{"formula": "orthorhombic GaAl₂B₃N₆", "sg": "#38", "xc": "PET-OMAD-S+D3(BJ) (machine-learned potential)", "remark": "without LO-TO splitting", "top optical phonon [cm-1]": 1382}
{"formula": "orthorhombic ZrTiTa₂Si₂", "sg": "#38", "xc": "PET-MAD-S 1.6 (machine-learned potential)", "energy of formation [eV/atom]": -0.27}
{"formula": "triclinic RuAs₄", "sg": "#2", "xc": "PET-OMAD-S (machine-learned potential)", "energy of formation [eV/atom]": -0.19}
{"formula": "trigonal CaMg₂Bi₂", "sg": "#164", "case": "uniaxial strain ε = -1.5% along [0001]", "xc": "DFT-LDA", "lowest optical phonon at the zone centre (negative if imaginary) [cm⁻¹]": 62.18}
{"formula": "half-Heusler PdMnSb", "sg": "F-43m", "xc": "PET-OMat-S (machine-learned potential)", "remark": "without LO-TO splitting", "top optical phonon [cm-1]": 187}
{"formula": "trigonal SnSi₅", "sg": "#156", "xc": "PET-OMat-S (machine-learned potential)", "elastic constant C44 [GPa]": 41.44, "Poisson's ratio (Hill average)": 0.235, "Vickers hardness (empirical estimate) [GPa]": 7.155, "longitudinal speed of sound in a polycrystal [km/s]": 6.575, "transverse speed of sound in a polycrystal [km/s]": 3.871, "elastic Debye temperature [K]": 451.2}
{"formula": "TaNb3C4", "sg": "C2/m", "xc": "r2SCAN meta-GGA", "lattice constant a [Å]": 10.50, "lattice constant b [Å]": 3.166, "lattice constant c [Å]": 5.485, "density [g/cm³]": 9.388, "mean distance to the nearest neighbour [Å]": 2.232, "β of the conventional cell [°]": 100.0}
{"formula": "orthorhombic ordered Ta₀.₅Nb₀.₅N", "sg": "#51", "case": "uniaxial strain ε = +0.5% along [010]", "xc": "r2SCAN meta-GGA", "calculated band gap [eV]": 0.00}
{"formula": "TaVO5", "sg": "Pmm2", "case": "+3% shear strain between [010] and [001]", "xc": "r2SCAN meta-GGA", "hole mass (harmonic mean over directions) [m_e]": 2.454, "energy relative to the unstrained cell [meV/atom]": 2.224, "shear stress [GPa]": 1.825}
{"formula": "cubic FeIrMn₂", "sg": "#225", "case": "uniaxial strain ε = -1% along [001]", "xc": "SevenNet-l3i5 (machine-learned potential)", "volume [Å³/atom]": 12.7}
{"formula": "trigonal GaAl₂As₃", "sg": "#156", "case": "under biaxial strain of -2% in the (112̄0) plane", "xc": "r2SCAN meta-GGA", "volume [Å³/atom]": 22.2}
{"formula": "orthorhombic W₂TeO₉", "sg": "#65", "xc": "HSE06@PBE", "calculated band gap [eV]": 2.81}
{"formula": "hexagonal Hg₃AsSe₄I", "sg": "#186", "xc": "PBE+D3(BJ)", "calculated smallest direct gap [eV]": 1.203}
{"formula": "InNaO", "sg": "P4/mmm", "case": "+0.75% biaxial strain in the (001) plane", "xc": "DFT (PBE)", "volume [Å³/atom]": 17.8}
{"formula": "trigonal ordered In₀.₇₅Al₀.₂₅N", "sg": "#156", "xc": "DFT (PBE)", "volume [Å³/atom]": 14.7}
{"formula": "hexagonal ordered FeGe₀.₅Si₀.₅", "sg": "#187", "xc": "MACE-MPA-0 (machine-learned potential)", "elastic constant C44 [GPa]": 82.33, "Poisson's ratio (Hill average)": 0.256, "longitudinal speed of sound in a polycrystal [km/s]": 6.505, "transverse speed of sound in a polycrystal [km/s]": 3.723, "elastic Debye temperature [K]": 517.0}
{"formula": "rhombohedral Mg₆SSe₅", "sg": "#146", "xc": "BLYP", "remark": "doubtful: it includes the strain energy of another functional's geometry", "energy of formation [eV/atom]": -1.47}
{"formula": "MgO", "sg": "P42/mnm", "experiment": "MgO (Fm-3m): band gap 7.7 eV (approximate)", "xc": "PBE+D3(BJ)", "calculated band gap [eV]": 3.09}
{"formula": "Se", "sg": "P3121", "case": "-1% uniaxial strain along [0001]", "experiment": "unstrained Se (P3221): volume 27.10 Å³/atom (diffraction)", "xc": "optB88-vdW", "volume [Å³/atom]": 26.9}
{"formula": "Sr2TiRuO6", "sg": "I4/m", "case": "-3.6% biaxial strain in the (100) plane", "xc": "MACE-MPA-0 (machine-learned potential)", "energy relative to the unstrained cell [meV/atom]": 26.95, "mean in-plane stress, positive in tension [GPa]": -10.03}
{"formula": "tetragonal NbW₂", "sg": "#139", "case": "under biaxial strain of +0.8% in the (001) plane", "xc": "PET-MAD-S 1.6 (machine-learned potential)", "lowest optical phonon at the zone centre (negative if imaginary) [cm⁻¹]": 135.6}
{"formula": "tetragonal Ba₂TiTaO₆", "sg": "#123", "case": "under biaxial strain of -1% in the (001) plane", "xc": "DFT (PBE)", "volume [Å³/atom]": 13.4}
{"formula": "antiperovskite Sr3SnO", "sg": "Pm-3m", "xc": "MACE-MPA-0 (machine-learned potential)", "longitudinal speed of sound in a polycrystal [km/s]": 4.461, "transverse speed of sound in a polycrystal [km/s]": 2.771, "elastic Debye temperature [K]": 301.3}
{"formula": "2H-tungsten diselenide", "experiment": "band gap 1.2 eV (2H, bulk, indirect)", "xc": "GW (G0W0 from LDA)", "remark": "doubtful", "calculated band gap [eV]": 1.19}
{"formula": "trigonal ordered In₀.₅Al₀.₅P", "sg": "#156", "case": "under biaxial strain of -2% in the (112̄0) plane", "experiment": "In0.5Al0.5P (zincblende random alloy, F-43m): smallest direct gap 2.6 eV (film, low-temperature optical absorption)", "xc": "GW (G0W0 from PBE)", "calculated band gap [eV]": 1.84}
{"formula": "tetragonal WPtS₄", "sg": "#82", "xc": "DFT (PBE)", "volume [Å³/atom]": 27.5}
{"formula": "trigonal ordered In₀.₂₅Al₀.₇₅N", "sg": "#156", "case": "under biaxial strain of +2% in the (0001) plane", "xc": "DFT (PBEsol)", "mean electron mass [m_e]": 0.26}
{"formula": "monoclinic TaNbO₅", "sg": "#6", "case": "+2% strain along the [001] axis, no transverse cell relaxation", "xc": "DFT-LDA", "energy relative to the unstrained cell [meV/atom]": 5.739, "uniaxial stress, positive in tension [GPa]": 7.043}
{"formula": "trigonal HfZr₂S₆", "sg": "#164", "xc": "DFT (PBEsol)", "energy of formation [eV/atom]": -1.37}
{"formula": "rock salt vanadium monocarbide", "case": "using the VN cell parameters", "xc": "DFT (PBE)", "density of states within about 0.2 eV of the Fermi level [states/eV per atom]": 0.549, "mean Fermi velocity [10⁵ m/s]": 4.765}
{"formula": "ScInO3", "sg": "R32", "case": "-4.5% biaxial strain in the (0001) plane", "xc": "PBEsol0", "calculated smallest direct gap [eV]": 5.617}
{"formula": "Sr2TiSnO6", "sg": "P4/m", "case": "on the lattice of Sr2HfSnO6", "xc": "DFT (PBEsol)", "mean electron mass [m_e]": 0.42}